Computed values

formula  space group  system  theory  remark  result  experimental value
MnFe2  Fmmm  -  AM05  -  density of states within about 0.2 eV of the Fermi level 1.175 states/eV per atom; mean Fermi velocity 2.840 10⁵ m/s; spin polarisation near the Fermi level 49.43 %; largest spin moment on one atom 2.268 μB  -
FePtNi  P3m1  +2% biaxial strain in the (0001) plane  PW91  -  calculated band gap 0.00 eV  -
tetragonal Pb₂HfTiO₆  P4mm, no. 99  biaxial ε∥ = -2%, (001) plane  DFT-PBE  doubtful  electron effective mass 1.09 m_e  -
δ-TiCu  P4/mmm  -  MACE-MPA-0 (machine-learned potential)  -  volume 14.4 Å³/atom  volume = 14.08 Å³/atom (diffraction)
ReVS3Se  P3m1  -  DFT-PBE  -  calculated band gap 0.00 eV  -
monoclinic HgZnS₂  P2, no. 3  -  HSE06@PBE  -  calculated smallest direct gap 1.427 eV  -
trigonal Sr₃O₂Se  P3̄m1, no. 164  -  MACE-MPA-0+D3(BJ) (machine-learned potential)  -  elastic constant C44 42.63 GPa; Poisson's ratio (Hill average) 0.273; longitudinal speed of sound in a polycrystal 4.689 km/s; transverse speed of sound in a polycrystal 2.619 km/s; elastic Debye temperature 314.1 K  -
trigonal Cd₃SeTe₂  P3m1, no. 156  -  PET-MAD-S 1.6 (machine-learned potential)  -  lowest optical phonon at the zone centre (negative if imaginary) 24.17 cm⁻¹  -